Calculated properties

Formula & Space group & Theory & Remark & Result & experiment \\
\hline
gupeiite (Fe₃Si) & - & MS2 & - & elastic constant C33 331 GPa; elastic constant C44 182 GPa; elastic constant C66 182 GPa & C44 135 GPa (single crystal, 293 K, ultrasonic) \\
Ca(OH)2 & P-3m1 & RPBE & - & highest phonon at Γ with LO-TO splitting 3751 cm⁻¹ & - \\
MoF₅ & C2/m & HSE06+D3 & D3 may have made this false & spin moment of Mo 0.48 μB & - \\
rock-salt RbCl & Fm3̄m & revPBE & - & theoretical band gap 4.91 eV & band gap 8.2 eV (rocksalt, 80 K, direct, Γ15(3/2)-Γ1 interband threshold, optical absorption) \\
C11b Hf₂Cu & - & RPBE & - & lattice constant a 3.207 Å; lattice constant c 11.315 Å & a = 3.17, c = 11.133 Å (MoSi2 type) \\
MoI₂ & Cmce & DFT (PBEsol) & - & spin moment of Mo 0.00 μB & - \\
BiMnO₃ & C2/c & revPBE & - & lattice constant a 9.715 Å; lattice constant b 5.688 Å; lattice constant c 9.882 Å; cell angle β 109.48 degrees & a = 9.552, b = 5.627, c = 9.878 Å (single crystal, 300 K, single-crystal X-ray diffraction, on the paper's own axes) \\
PbCu₂O₂ & C2/c & DFT (r2SCAN) & - & cohesive energy 4.05 eV per atom & - \\
tetragonal TlInSe₂ & I4/mcm & BEEF-vdW & - & lattice constant a 8.355 Å; lattice constant c 7.035 Å & a = 8.075 Å \\
Tl₆SI₄ & P4/mnc & DFT (PBEsol) & - & formation energy -0.52 eV per atom & formation enthalpy -595.1 kJ/mol, or -0.5607 eV/atom (298 K, EMF) \\
Cr2AlC MAX phase & P63/mmc & SCAN & - & lattice constant a 2.846 Å; lattice constant c 12.735 Å & a = 2.86, c = 12.82 Å (H phase) \\
TlPbI₃ & Cmcm & DFT (PBEsol) & - & lattice constant a 4.568 Å; lattice constant b 14.866 Å; lattice constant c 11.667 Å & a = 4.625, b = 14.885, c = 11.857 Å (diffraction, on the paper's own axes) \\